Computed values

compound, space group, case, method, remark, result, experimental value
wolframite-type NiO4W, -, "biaxial ε∥ = +1.5%, (100) plane", r2SCAN, not the ground state; without LO-TO splitting, highest zone-center phonon 870 cm⁻¹, "unstrained NiO4W (monoclinic wolframite, P2/c): highest zone-centre phonon 892 cm⁻¹ (single crystal, 300 K, polarized Raman scattering)"
LaTaNbIr2, I-4m2, -, HSE06, -, density of states within about 0.2 eV of the Fermi level 0.540 states/eV per atom; shear modulus (Hill average) 60.46 GPa; Young's modulus (Hill average) 161.3 GPa; elastic constant C11 270.6 GPa; elastic constant C12 131.9 GPa; elastic constant C13 117.8 GPa, -
La2Mn2O3Te2, "Immm, no. 71", -, HSE06, -, lowest optical phonon at the zone centre (negative if imaginary) 61.40 cm⁻¹, -
BiLaO4, "C2/c, no. 15", -, mBJ, -, computed smallest direct gap 2.289 eV, -